Formula  Symmetry  Case  Functional  Remark  Result  measured
tetragonal scheelite BiVO4  I41/a  -1.5% biaxial strain in the (110) plane  r²SCAN  -  volume 12.5 Å3/atom  unstrained BiVO4 (Pbcn): volume 13.46 Å³/atom (diffraction)
S5 Se1 W2 Zr1  #8  at 6 GPa  LDA  -  volume 17.0 Å3/atom  -
AgAu3C4N4S4  Pm  -  PET-OMAD-S+D3(BJ) (machine-learned potential)  doubtful: the cell and its end members may not have kept one structure  E$_{mix}$ (ref. AgCNS and AuCNS, both Pnnm) 2.756 meV/atom  -
Cd1 Cu2 Se3 Sn1 Te1  #8  -0.5% biaxial strain in the (010) plane  GGA-PBEsol  without LO-TO splitting  top zone-centre optical mode 219 cm⁻¹  -
Nb4TaC2N3  P-6m2  -  MACE-MPA-0 (machine-learned potential)  without LO-TO splitting  top zone-centre optical mode 573 cm⁻¹  -
Au1 Cl6 Zr1  #2  -1% biaxial strain in the (010) plane  vdW-DF3-opt2  -  volume 24.5 Å3/atom  -
Ba1 Ga2 Mg1 Zn1  #119  +1% uniaxial strain along [110]  MS-B86bl  -  DOS within ~0.2 eV of E$_F$ 0.436 states/eV per atom  -
Cu3 Sb1 Te4  #215  -  r²SCAN+D4  -  computed band-gap energy 0.00 eV  -
Al1 Mn1 V1  #107  -  RPA@r²SCAN  -  formation enthalpy -0.29 eV atom⁻¹  -
As1 Ga4 P1 Sb2  #25  -  rSCAN  doubtful: it includes the strain energy of another functional's geometry  formation enthalpy -0.30 eV atom⁻¹  -
B11 AgTi  -  -  mBEEF  doubtful  average Fermi velocity 2.692 10⁵ m/s  -
Co1 Ru1 Sc1 Zr1  #99  -2.4% biaxial strain in the (100) plane  r²SCAN  -  DOS within ~0.2 eV of E$_F$ 0.417 states/eV per atom; average Fermi velocity 3.663 10⁵ m/s; energy difference ΔE with respect to the unstrained lattice 20.29 meV/atom; average in-plane stress (tensile positive) -8.249 GPa  -
orthorhombic SiS2  Ibam  +3% uniaxial strain along [100], other dimensions held  rVV10  -  lowest Γ-point phonon frequency excluding acoustic modes (imaginary reported as negative) 70.63 cm⁻¹  -
Cs1 In1 O8 W2  #164  -  GGA-PBEsol  -  volume 20.3 Å3/atom  -
CrB-type nickel monoboride  -  -  AM05  -  DOS within ~0.2 eV of E$_F$ 0.284 states/eV per atom; average Fermi velocity 4.641 10⁵ m/s  -
Ti1 Zn2 Zr1  #123  -  SevenNet-0 (machine-learned potential)  without LO-TO splitting  top zone-centre optical mode 191 cm⁻¹  -